Calculated properties

## W₃MoSe₆Te₂ (space group Pmm2), +2% [001] uniaxial strain
PET-OMat-S+D3(BJ) (machine-learned potential) results
volume: 21.4 Å³/atom

## HfW (space group Pm-3m), +1.6% biaxial strain in the (110) plane
LDA (VWN) results
density of states within about 0.2 eV of the Fermi level: 1.571 states/eV per atom
mean Fermi velocity: 4.983 10⁵ m/s

## In₃ClBr₂ (space group P6̄m2)
DFT (LDA) results
remark: without LO-TO splitting
top optical phonon: 154 cm-1

## Zr2TiNiSi4 (space group Pm), -1% biaxial strain in the (010) plane
DFT-PBE results
density of states within about 0.2 eV of the Fermi level: 0.526 states/eV per atom

## NiAs-type MoN (space group P63/mmc), -0.5% biaxial strain in the (0001) plane
DFT-PBEsol results
volume: 9.7 Å³/atom
expt.: unstrained MoN (P63mc): volume 10.01 Å³/atom (diffraction)

## NbSiC₂ (space group P3m1), +2.4% biaxial strain parallel to (112̄0)
DFT-r2SCAN results
density of states within about 0.2 eV of the Fermi level: 0.234 states/eV per atom
energy relative to the unstrained cell: 18.59 meV/atom
mean in-plane stress, positive in tension: 9.988 GPa

## ordered InSe₀.₅S₀.₅ (space group R3m), +1.5% uniaxial deformation along [0001], cell otherwise fixed
PET-OMat-S+D3(BJ) (machine-learned potential) results
energy relative to the unstrained cell: 0.593 meV/atom
uniaxial stress, positive in tension: 0.451 GPa

## Li₂VAlO₄ (space group P2/m)
DFT-PBE results
volume: 8.7 Å³/atom

## ordered Ge₀.₂₅Si₀.₇₅ (space group P3m1)
SevenNet-0 (machine-learned potential) results
remark: without LO-TO splitting
top optical phonon: 392 cm-1
expt.: Ge0.25Si0.75 (diamond-type random alloy, Fd-3m): highest zone-centre phonon 502 cm⁻¹ (film, 300 K, Raman scattering)

## TaP (space group P-6m2), +1.2% biaxial strain in the (0001) plane
PET-OMat-S (machine-learned potential) results
remark: without LO-TO splitting
top optical phonon: 362 cm-1
expt.: unstrained TaP (I41md): highest zone-centre phonon 411 cm⁻¹ (single crystal, Raman at room temperature)

## 2H-elemental silver
GFN1-xTB (tight binding) results
volume: 18.9 Å³/atom
expt.: volume 17.81 Å³/atom (diffraction)

## IrCo2NiAl4 (space group Pmmm), -0.75% biaxial strain in the (001) plane
DFT-PBEsol results
longest distance from Co to its first shell of neighbours: 2.479 Å
strain normal to the (001) plane: 1.008 %

## ordered Hf₀.₃₇₅Ti₀.₆₂₅Si (space group Pm)
DFT-PBE results
volume: 15.8 Å³/atom

## VMo2S3Se3 (space group P3m1)
optB88-vdW results
net moment: 0.09 μB/atom

## BC₂N (space group P222₁), at 6 GPa
HSE06@PBE results
calculated band gap: 3.38 eV
expt.: BC2N (phase not stated) at ambient pressure: band gap 2.0 eV

## YSc₄InN₆ (space group C2)
DFT-r2SCAN results
volume: 12.1 Å³/atom

## Fe₃Co₅ (space group Amm2)
MEAM (force field) results
lowest optical phonon at the zone centre (negative if imaginary): 121.0 cm⁻¹

## tetragonal calcium titanium oxide (space group I4/mcm)
rigid-ion Morse (force field) results
volume: 11.3 Å³/atom
expt.: volume 11.76 Å³/atom (298 K, diffraction)

## YSc2AlN4 (space group P1), P1 order with 50% unlike pairs
PET-OMAD-S (machine-learned potential) results
energy relative to the Cm order with 54% unlike pairs: 13.18 meV/atom

## KInS₂ (space group R3̄m), +1.5% biaxial strain parallel to (0001)
TASK results
mean electron mass: 0.53 m_e

## ordered Mg₀.₅Zn₀.₅O (space group Pmn2₁)
DFT (LDA) results
remark: doubtful: it includes the strain energy of another functional's geometry
energy of formation: -2.31 eV/atom

## Ruddlesden–Popper Sr₃Ti₂O₇ (space group I4/mmm), -2.4% uniaxial deformation along [110], cell otherwise fixed
LAK results
hole mass (harmonic mean over directions): 1.445 m_e

## SnSi₂O₆ (space group C2/c), (100) plane strained biaxially by +1%, remaining dimensions unchanged
DFT-PBEsol results
mean distance to the nearest neighbour: 1.672 Å
shortest distance from O to its first shell of neighbours: 1.610 Å
longest distance from O to its first shell of neighbours: 1.685 Å

## NbP (space group F-43m)
SevenNet-l3i5 (machine-learned potential) results
energy of formation: -0.14 eV/atom

## Ca₃PbSe₄ (space group Pmmm)
DFT (LDA) results
volume: 25.4 Å³/atom

## cubic Ba₂BiTaO₆
DFT-PBEsol results
bulk modulus: 139 GPa

## ZrTiN2 (space group P4/mmm), +1.2% biaxial strain in the (001) plane
MACE-MPA-0 (machine-learned potential) results
volume: 11.3 Å³/atom

## cubic tricobalt tetroxide
revPBE results
largest spin moment on one atom: 2.312 μB
expt.: ordered moment 3.26 μB (spinel, powder, for Co, 4.2 K, neutron diffraction)

## NbMo₂S₃Se₃, isolated sheet, +1% equibiaxial in-plane strain
CHGNet 0.3.0 (machine-learned potential) results
energy relative to the unstrained cell: 2.308 meV/atom
mean in-plane stress, positive in tension: 1.096 N/m

## CsLaHf₂Se₆ (space group P6̄m2)
LAK results
remark: doubtful: it includes the strain energy of another functional's geometry
energy of formation: -1.44 eV/atom

## LiFeO2 (space group P63mc), +1.5% biaxial strain in the (0001) plane
DFT-PBE results
remark: not the ground state
spin polarisation near the Fermi level: 7.49 %
largest spin moment on one atom: 3.914 μB
energy relative to the unstrained cell: 2.976 meV/atom
mean in-plane stress, positive in tension: 4.046 GPa
expt.: unstrained LiFeO2 (tetragonal, I41/amd): ordered moment 4.5 μB (for Fe, 77 K)

## NaAu₅ (space group P6/mmm)
DFT-PBEsol results
density: 13.97 g/cm³
mean distance to the nearest neighbour: 2.838 Å
lattice constant a: 5.533 Å
mean distance from the Na site to its 18 nearest neighbours: 3.446 Å